TlHF₂ (R3̄m)
functional: PBEsol
computed smallest direct gap: 4.449 eV

SnH₂F₂ (C2/c)
functional: mBEEF
computed smallest direct gap: 5.975 eV

CsAsH (C2/m)
functional: r2SCAN50
computed smallest direct gap: 3.561 eV

Bi₄Pt₄Zr₂Hf (I4̄2m), [100], [001] shear strain component = +3.38%
functional: revPBE0
computed smallest direct gap: 1.626 eV

selenium (C222₁)
functional: rev-vdW-DF2
computed smallest direct gap: 1.246 eV
measured: Se (P3221): smallest direct gap 1.95 eV (at an unstated temperature)

Na3Ba3Sb2Bi (P-62m), +3.6% shear strain between [11-20] and [0001]
functional: r2SCAN
computed smallest direct gap: 1.126 eV

ordered Mg₀.₁₂₅Cd₀.₇₅Zn₀.₁₂₅S (P4̄2m), at 1 GPa
functional: PBEsol
computed smallest direct gap: 1.414 eV

C₆F₄Br₂ (P2₁/c)
functional: HSE06+D3(BJ)
computed smallest direct gap: 4.396 eV
hole mass (harmonic mean over directions): 2.328 m_e

Al₆PAs₂Sb₃ (Cm)
functional: B3LYP
computed smallest direct gap: 1.826 eV

CO2 (Pbcn)
functional: HSE06+D3(BJ)
computed smallest direct gap: 8.462 eV

ordered GeSe₀.₇₅Te₀.₂₅ (Pm), [010] axis strained uniaxially by -0.8%
functional: r2SCAN+rVV10
computed smallest direct gap: 0.982 eV

krypton (Im3̄m)
functional: HSE06+D3
computed smallest direct gap: 8.634 eV
measured: Kr (solid, Fm-3m): band gap 11.7 eV (from Wannier series limit, n=2 and 3 lines, optical exciton series)

In2S2Se (R-3m)
functional: r2SCAN+D4
computed smallest direct gap: 1.058 eV

C₁₆H₁₂N₈Se₂ (P1̄), at 4.5 GPa
functional: r2SCAN+D3(BJ)
computed smallest direct gap: 1.923 eV

ordered GaP₀.₂As₀.₈ (Imm2), (001) biaxial strain, ε = +3%
functional: HSE06@PBE
computed smallest direct gap: 0.978 eV
measured: GaP0.2As0.8 (alloy, F-43m): band gap 1.67 eV (polycrystal, 1e+17 carriers per cm³, 300 K, direct, electroreflectance)

Au₃CoC₆N₆ (P3̄1m)
functional: HSE06
computed smallest direct gap: 4.386 eV
hole mass (harmonic mean over directions): 0.957 m_e

Mg₄Cd₂S₃Se₃ (P3m1)
functional: HSE06
computed smallest direct gap: 2.490 eV
hole mass (harmonic mean over directions): 0.519 m_e

Ti₂ZrGeO₈ (Cm), at 5 GPa
functional: GLLB-SC
computed smallest direct gap: 5.166 eV

magnesium titanate (Cmcm)
functional: TPSS
computed smallest direct gap: 2.289 eV
measured: MgTiO3 (geikielite, R-3): band gap 3.7 eV

Ga₄BPAs₄ (Imm2), (100) biaxial strain, ε = +2%
functional: PBE0
computed smallest direct gap: 1.639 eV

HgPb₂S₂Te (I4̄m2)
functional: HSE06
computed smallest direct gap: 1.401 eV

Sr2CuGaO3S (P4/nmm), +3.6% shear strain between [001] and [110]
functional: r2SCANh
computed smallest direct gap: 1.895 eV
measured: unstrained Sr2CuGaO3S (P4/nmm): band gap 2.43 eV (powder, diffuse reflectance)

C8H6N2O2S4 (P-1), at 4 GPa
functional: LDA
computed smallest direct gap: 0.778 eV

RuAsSe (P2₁)
functional: B3LYP
computed smallest direct gap: 2.372 eV

TaNO (C2/m), (100) biaxial strain, ε = +0.8%
functional: HSE06
computed smallest direct gap: 3.604 eV
energy relative to the unstrained cell: 1.909 meV/atom
mean in-plane stress, positive in tension: 3.048 GPa
measured: unstrained TaNO (C2/m): smallest direct gap 2.59 eV (powder, optical)

C4H7I2NS2 (Cc), at 5 GPa
functional: HSE06+D3(BJ)
computed smallest direct gap: 3.312 eV

CuInBaTe₂Se (Cmc2₁)
functional: HSE06
computed smallest direct gap: 0.286 eV

CdRb₂GeSe₄ (I4̄), [100], [001] shear strain component = +1.5%
functional: HSE06
computed smallest direct gap: 2.503 eV
hole mass (harmonic mean over directions): 0.865 m_e
energy relative to the unstrained cell: 0.251 meV/atom
shear stress: 0.156 GPa

C₄N₄O₄Si (P2₁/c)
functional: HSE06+D3(BJ)
computed smallest direct gap: 7.376 eV

C12H12Cl4N2Pt (P-1)
functional: HSE06+D3(BJ)
computed smallest direct gap: 2.029 eV

C14H8Se2 (P21/c), -1% biaxial strain in the (100) plane
functional: evGW@r2SCAN
computed smallest direct gap: 4.523 eV

Ga₂MgSSe₃ (P1), [001] axis strained uniaxially by +1%
functional: HSE06
computed smallest direct gap: 3.063 eV
energy relative to the unstrained cell: 0.445 meV/atom
uniaxial stress, positive in tension: 0.656 GPa